We ran PBEsol on In2AlGaO6 (space group Cm) (-3% biaxial strain in the (100) plane) and found that its average volume per atom is 11.7 Å3/atom.

We ran PBEsol on InGa2As3 (space group Imm2) (at 2 GPa) and found that its average volume per atom is 23.7 Å3/atom.

When Hf2 O8 Si1 W1 (space group #156) is calculated with PBEsol, the average volume per atom is 25.5 Å3/atom.

We ran r2SCAN on C15 CaAl2 (space group Fd-3m) and found that its average volume per atom is 21.2 Å3/atom. Measurements on CaAl2 (Fd-3m) find a volume of 21.49 Å³/atom (diffraction).

We ran PBE on stishovite (SiO2) (space group P42/mnm) (at 5 GPa) and found that its average volume per atom is 7.9 Å3/atom. In the lab, SiO2 (P42/mnm) at ambient pressure shows a volume of 7.77 Å³/atom (300 K, diffraction).

When ordered Ba₀.₅Ca₀.₅F₂ (space group #123) is calculated with PET-MAD-S 1.6 (machine-learned potential), the average volume per atom is 16.5 Å3/atom.

When GeSi5N8 (space group Pm) (-1.5% biaxial strain in the (100) plane) is calculated with LDA, the average volume per atom is 10.4 Å3/atom.

We ran PBE on Te (space group #221) (-3.6% (001) biaxial strain) and found that its average volume per atom is 31.5 Å3/atom. Experimentally, unstrained Te (P3221) has a volume of 33.77 Å³/atom (diffraction).

We ran PET-MAD-S 1.6 (machine-learned potential) on C1 Hf1 N1 Nb1 (space group #160) and found that its average volume per atom is 11.6 Å3/atom.

When Ag3 Sn1 (space group #221) is calculated with optB88-vdW, the average volume per atom is 19.6 Å3/atom. In the lab, Ag3 Sn1 (Pmmn) shows a volume of 18.49 Å³/atom (diffraction).

When As5 Cs3 O9 (space group #157) is calculated with SevenNet-l3i5 (machine-learned potential), the average volume per atom is 24.3 Å3/atom. In the lab, As5 Cs3 O9 (P31m) shows a volume of 21.95 Å³/atom (diffraction).

We ran CHGNet 0.3.0 (machine-learned potential) on thortveitite-type Mn2P2O7 (space group C2/m) and found that its average volume per atom is 11.9 Å3/atom. When it is measured, the volume is 11.45 Å³/atom (diffraction).

We ran PBEsol on Cd4GeSiO8 (space group P3m1) and found that its average volume per atom is 13.5 Å3/atom.

We ran PBEsol on Sr2FeH6 (space group Fm-3m) and found that its average volume per atom is 11.0 Å3/atom.

When Co3Al3Si4 (space group Im-3m) is calculated with PBE, the average volume per atom is 13.3 Å3/atom.

When Pt3 Se5 Te1 (space group #156) (+1.6% (0001) biaxial strain) is calculated with rev-vdW-DF2, the average volume per atom is 21.4 Å3/atom.

We ran MACE-MPA-0 (machine-learned potential) on Ge2 Pb1 Sn1 (space group #115) (-1.5% (110) biaxial strain) and found that its average volume per atom is 30.0 Å3/atom.

When ordered Hf₀.₅Zr₀.₅N (space group #164) (uniaxial strain ∥ [112̄0]: -1.5%) is calculated with MACE-MPA-0 (machine-learned potential), the average volume per atom is 11.9 Å3/atom.

When chalcopyrite CuTlSe₂ (-1.5% (110) biaxial strain) is calculated with PBE+D3(BJ), the average volume per atom is 25.4 Å3/atom. In the lab, unstrained CuTlSe2 (I-42d) shows a volume of 24.81 Å³/atom (diffraction).

We ran PBEsol on P1 Sb1 Zn3 (space group #25) (+2.4% (001) biaxial strain) and found that its average volume per atom is 21.0 Å3/atom.

We ran PBE+D3(BJ) on Mo1 S2 Se2 W1 (space group #187) (+1% (0001) biaxial strain) and found that its average volume per atom is 18.8 Å3/atom.

We ran CHGNet 0.3.0 (machine-learned potential) on FeSi-type RuSi (-1.5% (001) biaxial strain) and found that its average volume per atom is 13.2 Å3/atom.

When Mg5S2SeTe2 (space group I-4m2) is calculated with PBE, the average volume per atom is 27.9 Å3/atom.

When Cd2 Mg1 Se1 Te2 (space group #156) (uniaxial strain ∥ [11̄00]: -0.8%) is calculated with PET-OMat-S (machine-learned potential), the average volume per atom is 33.1 Å3/atom.